Simulation summary

Ru3MoTa2Si3 (space group Amm2, no. 38) / BLYP / DOS within ~0.2 eV of EF: 0.767 states/eV per atom
4H-ZnS, +1.6% biaxial strain in the (10-10) plane / Stillinger-Weber (force field) / volume: 20.0 Å³ per atom [observed: unstrained ZnS (4-layer polytype, P63mc): volume 19.81 Å³/atom (diffraction)]
BiSrSbO6 (space group P312, no. 149), at 15 GPa / PBEsol / static dielectric constant κ: 12.2
NiBiSr2O5 (space group Ima2, no. 46) / PBE+U / theoretical lowest unoccupied minus highest occupied band energy on the Brillouin-zone sampling grid (can exceed the band gap, 0 if smaller than 0.1 eV): 0.00 eV
SnSi7 (space group P-43m), +0.5% biaxial strain in the (001) plane / HSE06 / theoretical smallest valence-to-conduction band gap at the same k-point: 0.741 eV
SiO2 (space group P6_222, no. 180), at 4 GPa / PBEsol (remark: without LO-TO splitting) / top zone-centre optical mode: 1212 cm-1 [observed: SiO2 (P42/mnm) at ambient pressure: highest zone-centre phonon 966.2 cm⁻¹ (Raman)]
IrTaO4 (space group Cmmm, no. 65) / r2SCAN / wavenumber of the lowest-lying optical phonon at the Brillouin zone centre (negative if imaginary): -34.28 cm-1
SnZnMgO4 (space group Imma, no. 74), at 3 GPa / PBEsol / maximum first-shell bond length around zinc: 2.159 Å / volumetric strain: -1.942 %